First-principles data

compound; symmetry; case; theory; result; experiment
greenockite (CdS); -; -; PET-OMAD-S+D3(BJ) (machine-learned potential); B_0 65 GPa; bulk modulus 62 GPa
trigonal Al3As2Sb; P3m1; +1% biaxial strain in the (0001) plane; DFT (PBEsol); "E_strained − E_unstrained 2.092 meV/atom; mean in-plane normal stress in the tension-positive convention 1.362 GPa"; -